Computed values

ZrSnSe2S2 [P-4], neutral Se_Sn defect (next to 4 Se), supercell of 24 atoms / PBE0@PBE / calculated largest eigenvalue gap in the neighborhood of the Fermi level: 2.115 eV / calculated energy gap between occupied and unoccupied states: 2.115 eV
Ba4SeTe3 [Cmmm] / r2SCAN+D3(BJ) / calculated largest eigenvalue gap in the neighborhood of the Fermi level: 1.976 eV / calculated energy gap between occupied and unoccupied states: 1.976 eV
BaV2P4O14 [P-1], Sn substituting for V, 1 in 4 / BLYP / calculated largest eigenvalue gap in the neighborhood of the Fermi level: 2.900 eV / calculated energy gap between occupied and unoccupied states: 0.000 eV
LaBSiO5 stillwellite [P3_1], neutral Cu_i defect, supercell of 24 atoms / PBEsol+U / calculated largest eigenvalue gap in the neighborhood of the Fermi level: 2.511 eV / calculated energy gap between occupied and unoccupied states: 0.202 eV
Rb3Mn2Br7 [I4/mmm], neutral Br vacancy (site 1 of 3), 24-atom cell / DD-r2SCANH (remark: not the ground state; doubtful: the moment doesn't fit the electron count, so bands are partly filled on this k-mesh) / calculated largest eigenvalue gap in the neighborhood of the Fermi level: 3.375 eV / calculated energy gap between occupied and unoccupied states: 0.000 eV / cell spin magnetic moment: 19.75 μB / highest spin magnetic moment among all atomic sites: 4.598 μB
ordered Sc0.5Ga0.5N [R-3m], neutral Ga_Sc defect, supercell of 28 atoms / LDA / calculated largest eigenvalue gap in the neighborhood of the Fermi level: 1.600 eV / calculated energy gap between occupied and unoccupied states: 1.600 eV
InGaZnO4 [R3m], Re_In defect, substitution level 1/4 / r2SCAN (remark: doubtful: the moment doesn't fit the electron count, so bands are partly filled on this k-mesh) / calculated largest eigenvalue gap in the neighborhood of the Fermi level: 1.034 eV / calculated energy gap between occupied and unoccupied states: 0.000 eV [experiment: undoped InGaZnO4 (R-3m): band gap 3.27 eV (powder, optical gap)]
MgHgSe2 [P1] / evGW0@r2SCAN / calculated largest eigenvalue gap in the neighborhood of the Fermi level: 1.799 eV / calculated energy gap between occupied and unoccupied states: 1.799 eV
Cd2Zn2SSe3 [R3m] / HSE06 / calculated largest eigenvalue gap in the neighborhood of the Fermi level: 1.616 eV / calculated energy gap between occupied and unoccupied states: 1.616 eV
KCNSe [P2₁/c], Rb substituting for K, 1 in 8 / PBEsol (remark: doubtful: the cell isn't fully relaxed) / calculated largest eigenvalue gap in the neighborhood of the Fermi level: 3.651 eV / calculated energy gap between occupied and unoccupied states: 3.651 eV
ordered Sn0.125Si0.875C [C2] / OFR2 / calculated largest eigenvalue gap in the neighborhood of the Fermi level: 1.518 eV / calculated energy gap between occupied and unoccupied states: 1.518 eV
Mg3Zn5O8 [Fmm2] / HSE06+D3(BJ) / calculated largest eigenvalue gap in the neighborhood of the Fermi level: 3.140 eV / calculated energy gap between occupied and unoccupied states: 3.140 eV
Ni3ZnO7 [R-3], N_O defect (next to 3 Ni), substitution level 1/28 / HSE06 / calculated largest eigenvalue gap in the neighborhood of the Fermi level: 1.958 eV / calculated energy gap between occupied and unoccupied states: 1.958 eV / cell spin magnetic moment: 1 μB / highest spin magnetic moment among all atomic sites: 0.653 μB
SnPtS2Te2 [Pm] / r2SCAN0+SOC / calculated largest eigenvalue gap in the neighborhood of the Fermi level: 1.103 eV / calculated energy gap between occupied and unoccupied states: 1.103 eV
HAlSO5 [C2/c], Ga_Al defect, substitution level 1/4 / HSE06 / calculated largest eigenvalue gap in the neighborhood of the Fermi level: 7.407 eV / calculated energy gap between occupied and unoccupied states: 7.407 eV
SnGe4Se4Te [Cm], neutral Ge vacancy (site 3 of 4), 30-atom cell / PBEsol / calculated largest eigenvalue gap in the neighborhood of the Fermi level: 0.257 eV / calculated energy gap between occupied and unoccupied states: 0.000 eV
Ga2GeO5 [Pnnm], B substituting for Ga (5-fold site), 1 in 8 / PBEsol / calculated largest eigenvalue gap in the neighborhood of the Fermi level: 2.456 eV / calculated energy gap between occupied and unoccupied states: 2.456 eV
Ca2Ga2O5 [Ima2], Hf_Ga defect (4-fold site), substitution level 1/8 / r2SCAN+SOC / calculated largest eigenvalue gap in the neighborhood of the Fermi level: 2.736 eV / calculated energy gap between occupied and unoccupied states: 0.000 eV
Ba3NiO4 [R-3c] / DD-r2SCANH / calculated largest eigenvalue gap in the neighborhood of the Fermi level: 4.111 eV / calculated energy gap between occupied and unoccupied states: 4.111 eV / highest spin magnetic moment among all atomic sites: 1.573 μB
ordered In0.375Ga0.375Al0.25P [Pmm2] / HSE06 / calculated largest eigenvalue gap in the neighborhood of the Fermi level: 2.156 eV / calculated energy gap between occupied and unoccupied states: 2.156 eV
LiH2N, Ni_Li defect in a sheet, x_Ni = 12.5% / HSE12s (remark: doubtful: the cells may differ in a second way, such as a distortion that only some of them made, so their differences needn't come from the stated change) / calculated largest eigenvalue gap in the neighborhood of the Fermi level: 2.772 eV / calculated energy gap between occupied and unoccupied states: 2.772 eV
BaV2O6 [C222], S_O defect (site 1 of 5), substitution level 1/18 / vdW-DF2 / calculated largest eigenvalue gap in the neighborhood of the Fermi level: 1.708 eV / calculated energy gap between occupied and unoccupied states: 1.708 eV
chalcopyrite CuAlSe₂, bismuth dopant on an aluminum site, 1 in 8 / evGW0@r2SCAN / calculated largest eigenvalue gap in the neighborhood of the Fermi level: 1.738 eV / calculated energy gap between occupied and unoccupied states: 1.738 eV [experiment: undoped CuAlSe2 (I-42d): band gap 2.6 eV]
ordered Mg0.75Cd0.25O [Cmmm], Ga_Cd defect, substitution level 1/4 / HSE06 / calculated largest eigenvalue gap in the neighborhood of the Fermi level: 3.557 eV / calculated energy gap between occupied and unoccupied states: 0.000 eV
Hg3AsS4Br [P6_3mc], Tl_Hg defect, substitution level 1/12 / PBEsol+D3(BJ) / calculated largest eigenvalue gap in the neighborhood of the Fermi level: 0.570 eV / calculated energy gap between occupied and unoccupied states: 0.000 eV [experiment: Hg3AsS4Br (P63mc): optical gap 2.43 eV (taken as an indirect gap, at room temperature, from a Tauc plot of absorption, on a single crystal)]
MgGa2SiN4 [I-42m], Cd_Ga defect, substitution level 1/10 / RS-DDH / calculated largest eigenvalue gap in the neighborhood of the Fermi level: 3.234 eV / cell spin magnetic moment: 1 μB / highest spin magnetic moment among all atomic sites: 0.146 μB
AgC4N3 [Cm], Mg_Ag defect, substitution level 1/4 / HSE06+D3(BJ) / calculated largest eigenvalue gap in the neighborhood of the Fermi level: 3.000 eV / calculated energy gap between occupied and unoccupied states: 0.000 eV
In2Si2O7 [C2/m], W_Si defect, x_W = 16.7% / DD-RSH-CAM / calculated largest eigenvalue gap in the neighborhood of the Fermi level: 3.744 eV / calculated energy gap between occupied and unoccupied states: 2.066 eV / cell spin magnetic moment: 2 μB / highest spin magnetic moment among all atomic sites: 0.956 μB
γ-InSe, Mn_In defect (site 2 of 2), substitution level 1/14 / HSE06+D3(BJ) (remark: doubtful: the moment doesn't fit the electron count, so bands are partly filled on this k-mesh) / calculated largest eigenvalue gap in the neighborhood of the Fermi level: 0.493 eV / calculated energy gap between occupied and unoccupied states: 0.000 eV / cell spin magnetic moment: 4.25 μB / highest spin magnetic moment among all atomic sites: 4.380 μB [experiment: undoped InSe (γ, R3m): band gap 1.29 eV]
SiSSe [P-1], Cl_S defect, substitution level 1/12 / r2SCAN+rVV10 / calculated largest eigenvalue gap in the neighborhood of the Fermi level: 1.430 eV / calculated energy gap between occupied and unoccupied states: 1.430 eV
Ruddlesden-Popper Ba2SnO4 / GW (G0W0 from r2SCAN) / calculated largest eigenvalue gap in the neighborhood of the Fermi level: 4.720 eV / calculated energy gap between occupied and unoccupied states: 4.720 eV
Ge2N2O [Cmc2_1], Pt_Ge defect, substitution level 1/12 / HISS (remark: doubtful: this method may have relaxed the cell to another structure than the given one) / calculated largest eigenvalue gap in the neighborhood of the Fermi level: 2.619 eV / calculated energy gap between occupied and unoccupied states: 2.619 eV